Computed values

SevenNet-l3i5+D3(BJ) (machine-learned potential) run on Cd3HgS2Se2 [P3m1], +2% (0001) biaxial strain finished: lowest optical phonon at the zone centre (negative if imaginary) = 23.54 cm⁻¹
B3LYP run on Al3GaSb4 [P-43m], at a pressure of 6 GPa finished: calculated smallest direct gap = 1.909 eV
DFT-PBE run on HfTaNbC3 [P-3m1], P-3m1 order with 33% unlike pairs finished: density of states within about 0.4 eV of the Fermi level = 0.300 states/eV per atom, energy relative to the P3m1 order = 2.863 meV/atom
GFN1-xTB (tight binding) run on CNV2 [P4/mmm], (110) plane strained biaxially by -2.4%, remaining dimensions unchanged (remark: without LO-TO splitting) finished: highest zone-center phonon = 567 cm⁻¹
DFT-PBEsol run on BBe2CsF2O3 [R32] finished: volume = 13.5 Å³ per atom; vs experiment: volume 13.58 Å³/atom (293 K, diffraction)
DFT (LDA) run on AlCdInO4 [Imma], +3% (001) biaxial strain finished: calculated smallest direct gap = 1.089 eV
DFT-PBEsol run on La2O6SnSr [P21/c], at a pressure of 6 GPa (remark: doubtful) finished: hole mass (harmonic mean over directions) = 1.737 m_e
PBE+D3(BJ) run on As2O3 [Pccn] finished: calculated band gap = 2.92 eV; vs experiment: As2O3 (monoclinic, P21/c): band gap 4.0 eV
rev-vdW-DF2 run on Al3AsB2N6 [P3m1], at a pressure of 6 GPa finished: change in volume = -3.397 %
optB88-vdW run on Mo4S5Se3 [P3m1], -1.2% (0001) biaxial strain finished: electron effective mass = 0.70 electron masses
SevenNet-0 (machine-learned potential) run on GdGe2Ru2 [I4/mmm], +1% (001) biaxial strain finished: volume = 18.5 Å³ per atom
DFT-r2SCAN run on Lu2GaAlO6 [R3] finished: hole mass (harmonic mean over directions) = 1.908 m_e